Calculated properties

According to r²SCAN+U, a neutral O vacancy in MnHfO3 (R-3) has a change of the net moment by a vacancy of 0.00 μB. According to r²SCAN+D4, SbTe2 (R-3m) has a bulk modulus of 30 GPa. According to r²SCAN+rVV10, NaLi3Si4O10 (C2/m) has a computed band gap of 4.82 eV. According to r²SCAN, ε-FeSi (P213) has a density of 6.35 g/cm³, an energy above competing phases of -18 meV/atom, a cohesive energy of 4.94 eV/atom and a states at Fermi level of 0.33 per eV per atom. As measured, it has a density of 6.09 g/cm³ (cubic, theoretical density). According to r²SCAN, the (110) surface of Pb2GeO4 (P42/mbc) has a surface energy of 0.32 J/m². At the r²SCAN level, a (201)-oriented surface of hafnium niobium carbide (Hf3NbC4) (Cmmm) shows a work function of 3.61 eV. At the r²SCAN level, Mg3Pt5Be intermetallic (P-62m) shows a shear modulus of 45 GPa and a Young's modulus of 123 GPa. According to r²SCAN, Ta4CrSi3 (I4/mcm) has a shear modulus of 119 GPa and a Young's modulus of 299 GPa. At the the study of a defect (r²SCAN+rVV10, against HSE06's band edges, with one trapped carrier's self-interaction removed) level, a P atom occupying a S lattice site (P_S) in Zn8SeS7 (Pmn2_1) shows a defect's formation energy in mid-gap, under the growth that favours it of 0.22 eV. At the a hybrid's calculation of manganese's light (HSE06 ΔSCF on r²SCAN+U's structure, scaled to measurement) level, magnesium cadmium sulfide (Mg2CdS3) (I4/mmm) shows an energy of Mn²⁺'s emission of 1.86 eV. According to r²SCAN, PtV2O6 (C2/c) has a bulk modulus of 66 GPa. At the r²SCAN level, Na3Li2Cu5O6F2 (001) (P2_1/m) shows a surface energy of 0.27 J/m². According to r²SCAN, a (021)-oriented surface of potassium nickel cobalt oxide (KNi2CoO4) (Cmmm) (remark: on (021), next to K, Ni and O) has a barrier to splitting gaseous H2 in r2SCAN of 0.05 eV, a barrier to splitting adsorbed H2 in r2SCAN of 0.13 eV and a transition-state energy for splitting H2 in r2SCAN of 0.05 eV. According to r²SCAN, against HSE06's band edges, a Mg atom occupying a Ga lattice site (Mg_Ga) in orthorhombic LaGaO3 has a defect's acceptor level, above the valence-band top of 0.66 eV and a defect's deepest level, from the nearer band edge of 0.66 eV. At the r²SCAN level, MnCo3NiAl5 intermetallic (R3m) shows a largest atomic moment of 3.36 μB, a magnetisation of 0.56 T, a size of the spin polarisation at Fermi level of 38 % and a lead of parallel spins over the best other order of 19 meV per magnetic atom. At the HSE06 level, paraelectric BaAl2O4 shows a computed band gap of 5.64 eV. As measured, BaAl2O4 (P63) has an optical gap of 6.5 eV (roughly, at 10 K, by ultraviolet excitation spectroscopy, on a powder). At the r²SCAN level, Zn4Al2SbAsSe4 (C2) shows a bulk modulus of 62 GPa. At the HSE06 level, Ca3PbS4 (I4132) shows a computed least direct gap of 3.62 eV and a computed band gap with spin-orbit coupling of 3.31 eV. According to r²SCAN, thorium tin sulfide (Th2SnS5) (Pnma) has a volume of 23.3 Å³ per atom. According to G0W0@r²SCAN, cesium barium strontium oxide (Cs2Ba2SrO4) (P-3m1) has a computed excess of the least direct gap over the band gap by G0W0, before the exciton of 0.19 eV. According to r²SCAN, a dilute Cu solute in V5B6 (Pmma) has a heat of solution of Cu of 1.96 eV, a heat of solution of Cu at saturation of 1.96 eV, a change of volume by one atom of Cu of 0.3 Å³ and an excess of the heat at saturation over that from the element of 0.00 eV. According to the study of adsorption in HSE06+D4 (starting from r²SCAN's structures), a (100)-oriented surface of palladium fluoride (PdF2) (P2_1/c) (slab: large) has an adsorption energy of CO by HSE06+D4 of -0.25 eV. According to r²SCAN, manganese aluminum silicide (MnAl2Si) (P6_3/mmc) has a largest atomic moment of 0.80 μB, a magnetisation of 0.00 T, a size of the spin polarisation at Fermi level of 0.00 % and a lead of parallel spins over the best other order of -12 meV per magnetic atom. According to r²SCAN, Reuss's bound at 300 K, tantalum nitride (Ta5N6) (P6_322) has a Reuss bulk modulus at 300 K by r2SCAN of 299.5 GPa. In the lab, Ta5N6 (P63/mcm) shows a bulk modulus of 287 GPa (powder, synchrotron XRD in a diamond anvil cell to 41 GPa).